crystal & symmetry & method & remark & V/N [Å^3/atom] & expt. \\
\hline
orthorhombic Co$_4$BC & Fdd2, orthorhombic & HSE & - & 8.8 & - \\
cubic SnSSe & F$\bar{4}$3m, cubic & r²SCAN & - & 25.5 & - \\
monoclinic LaY$_5$As$_5$P & Cm, monoclinic & GGA-PBEsol & - & 24.2 & - \\
orthorhombic Ba$_4$Ag$_3$Al & Pmm2, orthorhombic & PET-OMat-S (machine-learned potential) & - & 37.4 & - \\
tetragonal Nb$_6$VPd & I4/mmm, tetragonal & r²SCAN & - & 17.1 & - \\
ZnSc2Ni & P4/mmm & PET-OMat-S (machine-learned potential) & - & 17.3 & - \\
Nb2In & P21/m & HSEsol & - & 18.4 & - \\
CaMnCl6 & C2, no. 5 & r2SCAN+rVV10 & - & 25.7 & - \\
tetragonal SrYO$_2$I & I4mm, tetragonal & r²SCAN & - & 22.7 & - \\
Ni2AuSn4 & C2/m & r²SCAN & - & 19.7 & - \\
CsGaBr4 & Pnma & AM05 & - & 41.8 & - \\
GdP5 & P21/m & CHGNet 0.3.0 (machine-learned potential) & - & 20.2 & volume 20.33 Å³/atom (diffraction) \\
monoclinic ordered Sr$_2$PCl$_{0.5}$Br$_{0.5}$ & P2/m, monoclinic & HSE & - & 31.2 & - \\
monoclinic Pt$_6$Ni$_2$Al & C2/m, monoclinic & GGA-PBEsol & - & 13.8 & - \\
tetragonal MgAl$_2$GeN$_4$ & I$\bar{4}$2m, tetragonal & r²SCAN & - & 11.0 & - \\
cubic NiAl$_{12}$ & Im$\bar{3}$, cubic & GGA-PBEsol & - & 15.9 & - \\
orthorhombic In$_4$Al$_3$N$_7$ & Imm2, orthorhombic & GGA-PBEsol & - & 13.1 & - \\
tetragonal SrCu$_4$Sn$_2$ & I4/mcm, tetragonal & r²SCAN & - & 18.5 & - \\
tetragonal LaTeCl & P4/nmm, tetragonal & GGA-PBEsol & - & 27.4 & - \\
tetragonal MgTi$_2$Pt$_2$ & P4/mbm, tetragonal & EAM (force field) & doubtful: it relaxed to a cell whose proportions differ from the given one's by over 8% & 17.8 & - \\
tetragonal TiRuAgAl & I$\bar{4}$m2, tetragonal & GGA-PBEsol & - & 14.8 & - \\
trigonal BaMo$_2$O$_6$ & P$\bar{3}$1m, trigonal & SOGGA & - & 14.9 & - \\
trigonal Nd$_2$O$_2$S & P$\bar{3}$m1, trigonal & r²SCAN & doubtful: the cell isn't fully relaxed & 18.3 & volume 18.31 Å³/atom (diffraction) \\
BiSeCl & P21/m & MACE-MPA-0+D3(BJ) (machine-learned potential) & - & 29.7 & - \\
orthorhombic GaAl$_2$NP$_2$ & Imm2, orthorhombic & GGA-PBEsol & - & 16.7 & - \\
orthorhombic Ca$_4$TeSF$_4$ & Cmmm, orthorhombic & GGA-PBEsol & doubtful: it relaxed to a cell whose proportions differ from the given one's by over 8% & 17.7 & - \\
tetragonal Ba$_2$Au & I4/mcm, tetragonal & GGA-PBEsol & - & 38.4 & - \\
Cu3In & I4/mmm & r²SCAN & - & 13.8 & - \\
delafossite AgInO2 & R-3m & MACE-MPA-0 (machine-learned potential) & - & 15.6 & volume 14.63 Å³/atom (diffraction) \\
monoclinic ordered Hf$_{0.5}$Ti$_{1.5}$V$_3$Mo$_2$ & Cm, monoclinic & r²SCAN & - & 15.1 & - \\
FeCo6Ni5 & Immm & MEAM (force field) & - & 11.1 & - \\
orthorhombic NbPdGe & Pnma, orthorhombic & r²SCAN & - & 15.9 & - \\